Simulation summary

With GGA-PBE, we obtain for LaY3O6 [Pm] a ΔHf of -3.46 eV atom⁻¹.
With GGA-PBE, we obtain for B2 nickel monoaluminide (under +4.5% shear between [110] and [001]) a calculated bandgap energy of 0.00 eV. When unstrained NiAl (CsCl structure, Pm-3m) is measured, the band gap is 0 eV (metallic, no gap).
Calculations on ordered Ge0.8Si0.2 [Imma] (-3% isotropic strain within the (010) plane) with GGA-PBEsol yield a V/N of 21.2 A^3/atom.
With GGA-PBE, we obtain for CrMoN2 [P-3m1] (+0.5% isotropic strain within the (10-10) plane) (remark: doubtful) a V/N of 9.2 A^3/atom.
Calculations on GaAl3P3As [Cm] with GGA-PBEsol (remark: doubtful) yield an effective mass of electrons of 0.33 m_0.
Calculations on Ca2TiFeO6 [P4/mmm] with GGA-PBEsol yield a density ρ of 4.298 g/cm^3, a mean NN distance of 2.017 angstrom, a lattice parameter along the a axis of 3.804 angstrom, a c-axis length of 7.470 angstrom and a mean bond length between the Ca site and its 12 nearest neighbours of 2.674 angstrom.
Calculations on spinel sodium wolframate with GGA-PBE yield a V/N of 14.0 A^3/atom. In experiments on it, the volume is 13.59 Å³/atom (298 K, diffraction).
With GGA-PBE, we obtain for D022 TaPd3 a density of states within about 0.2 eV of the Fermi energy of 0.372 states/eV per atom and a mean magnitude of the group velocity on the Fermi surface of 5.160 10⁵ m/s.
With r²SCAN, we obtain for TiCu [P-6m2] a density of states within about 0.2 eV of the Fermi energy of 1.019 states/eV per atom and a mean magnitude of the group velocity on the Fermi surface of 3.114 10⁵ m/s.
Calculations on MgCoO2 [P3m1] with MACE-MPA-0 (machine-learned potential) (remark: not the ground state) yield a softest optical mode frequency at q = 0 (negative if unstable) of 83.80 cm-1.
Calculations on GaN [P63/mmc] with LDA yield a softest optical mode frequency at q = 0 (negative if unstable) of -25.70 cm-1.
With PET-OMat-S (machine-learned potential), we obtain for RuCoAs [P4/nmm] a C44 of 66.07 GPa.
Calculations on molybdenum monocarbide (MoC) [P63/mmc] (lattice fixed to that of MoN) with GGA-PBE yield a density of states within about 0.2 eV of the Fermi energy of 0.356 states/eV per atom and a mean magnitude of the group velocity on the Fermi surface of 4.034 10⁵ m/s.
Calculations on FeCoPdNi [Pmmm] with SevenNet-l3i5 (machine-learned potential) (remark: without LO-TO splitting) yield a highest-frequency Γ mode without LO–TO splitting of 249 cm-1.
Calculations on BaPbHf2O6 [Amm2] with vdW-DF-cx yield a softest optical mode frequency at q = 0 (negative if unstable) of -27.07 cm-1.
Calculations on Sr2TiSnO6 [I4/m] with optB88-vdW yield a ΔHf of -3.05 eV atom⁻¹.
With GGA-PBE, we obtain for NiCuAl2 [P-6m2] (remark: doubtful) a mean magnitude of the group velocity on the Fermi surface of 5.682 10⁵ m/s.
Calculations on Ga3Se2S [Cm] with PBE+D3(BJ) yield a ΔHf of -0.61 eV atom⁻¹.
Calculations on tetrachlorotitanium (TiCl4) [P2/c] (lattice fixed to that of HfCl4) with LDA yield a calculated minimum direct band gap of 2.397 eV.
With GGA-PBEsol, we obtain for ordered Sn0.5Ge0.5O2 [Pnc2] (-3% isotropic strain within the (001) plane) an effective mass of electrons of 0.21 m_0.
With GGA-PBE, we obtain for MoTiS4 [Cmmm] a density of states within about 0.2 eV of the Fermi energy of 0.733 states/eV per atom.
With GGA-PBE, we obtain for a two-dimensional structure of germanium(II) selenide (GeSe) (lattice fixed to that of SnSe) an ionization potential of 5.29 eV.
Calculations on Nb2WMoO8 [Cmm2] with vdW-DF-cx yield a density of states within about 0.4 eV of the Fermi energy of 0.400 states/eV per atom.
Calculations on ordered Sn0.25Si0.75C [P-43m] (-1% isotropic strain within the (111) plane) with GFN1-xTB (tight binding) yield a calculated minimum direct band gap of 2.064 eV.
With MACE-MPA-0 (machine-learned potential), we obtain for a two-dimensional structure of CoBrCl (biaxially strained in plane by +0.5%) a softest optical mode frequency at q = 0 (negative if unstable) of 69.17 cm-1.
Calculations on Ca2CuFeO4 [P4/mmm] (+2.4% isotropic strain within the (001) plane) with RPBE yield a net spin moment of 0.43 μ_B/atom.
Calculations on NaPt2S3 [R-3m] with GGA-PBEsol yield a V/N of 20.3 A^3/atom.
With r²SCAN, we obtain for Ca2TiZrO6 [P4/mmm] a ΔHf of -3.37 eV atom⁻¹.
With mBJ, we obtain for TiSi2C3 [P3m1] (-1.5% isotropic strain within the (0001) plane) an effective mass of electrons of 0.53 m_0.
Calculations on ordered Si0.5Ge0.5 [P-3m1] with MACE-MPA-0 (machine-learned potential) yield a shear modulus (VRH average) of 44.84 GPa, an E_VRH of 112.9 GPa, a C11 of 142.0 GPa, a C12 of 54.07 GPa, a C13 of 38.12 GPa and a C33 of 157.3 GPa.
With PET-OMAD-S (machine-learned potential), we obtain for Lu3ZrN4 [Pm-3m] a ΔHf of -1.75 eV atom⁻¹.
Calculations on silicon(IV) oxide (SiO2) [C2/c] (ε = +1.6% along [001], all other strain components zero) with HSE06@PBE yield a calculated minimum direct band gap of 7.450 eV. In the lab, unstrained SiO2 (P42/mnm) shows an optical gap of 8.75 eV (single crystal, 290 K, optical absorption threshold).